At the r2SCAN level, HgRhDy2 [Fm-3m] (remark: 4f moments left out) shows a magnetic moment of 0.00 μB/atom. At the HSE06 level, FeOF [P21/c] shows a theoretical band gap of 4.17 eV. According to RPBE, CaCu5-type Ni5Th (compare: unasked) has a volume in RPBE of 14.48 Å³ per atom, a formation energy in RPBE of -0.403 eV per atom and a largest moment on an atom in RPBE of 0.30 μB. In experiments on it, the volume is 13.96 Å³/atom (diffraction) and the formation enthalpy is -209 kJ/mol (give or take 0.02, by direct synthesis calorimetry). At the r2SCAN level, Zn2B2O5 [C2/c] shows a formation energy of -2.16 eV/atom. According to r2SCAN+U, Co2AsO3Cl [Ama2] has a volume of 19.4 Å³/atom. At the HSE06 level, PdAg2Br6 [P-31m] shows a theoretical least direct gap of 1.20 eV. At the r2SCAN level, BiTlF4 [I41/amd] shows a volume of 17.4 Å³/atom. At the HSE06 level, TcK2O4 [I4/mmm] shows a largest atomic moment of 0.43 μB and a magnetisation of 0.00 T. At the r2SCAN level, TiAgRbF6 [P312] shows a volume of 18.7 Å³/atom. According to r2SCAN, LiTlHgSe2 [I-4m2] has a magnetic moment of 0.00 μB/atom. At the r2SCAN+rVV10 level, AlO3H3 [P31m] shows a volume of 7.4 Å³/atom. Measurements on AlO3H3 (P21/c) find a volume of 7.54 Å³/atom (diffraction). According to r2SCAN, Ga4Ir2Mn [R-3m] has a largest atomic moment of 3.63 μB, a magnetisation of 0.38 T, a size of the spin polarisation at Fermi level of 28 % and a lead of parallel spins over the best other order of 7 meV per magnetic atom. According to r2SCAN+rVV10, TaZr2HfTe2 [P4mm] has a formation energy of -0.58 eV/atom. At the HSE06 level, La2Y4Se11 [Pm] shows a theoretical least direct gap of 1.24 eV. According to HSE06, CuI [P3m1] has a theoretical band gap of 2.96 eV. In the lab, CuI (sphalerite, F-43m) shows a band gap of 3.06 eV (298 K). According to r2SCAN, SnAgBa [P-6m2] has a volume of 30.9 Å³/atom. At the r2SCAN+D4 level, SBr2 [I-42d] shows a formation energy of 0.07 eV/atom. At the r2SCAN level, VNbP [Pnma] shows a density of 6.94 g/cm³, an energy above competing phases of -89 meV/atom, a cohesive energy of 5.82 eV/atom and a states at Fermi level of 0.60 per eV per atom. At the PBEsol level, AlLi5O4 [P-4m2] shows a volume of 9.3 Å³/atom. In the lab, AlLi5O4 (Pmmn) shows a volume of 9.35 Å³/atom (diffraction). According to PBE, GaNb4Te4Se4 [F-43m] has a volume of 26.0 Å³/atom. According to r2SCAN, PbCa2O4 [Pbam] has a density of 6.04 g/cm³, an energy above competing phases of -41 meV/atom and a cohesive energy of 4.98 eV/atom. According to r2SCAN, CrScB3 [Cmcm] (without spin polarization) has a shear modulus of 209 GPa and a Young's modulus of 483 GPa. At the r2SCAN level, Cr3NaO8 [C2/m] shows a theoretical least direct gap of 1.55 eV. At the PBEsol against the same mixture level, LaPrN2 [P3m1] (compare: mixture) shows an energy in PBEsol above the mixture of its competing phases of 55 meV per atom.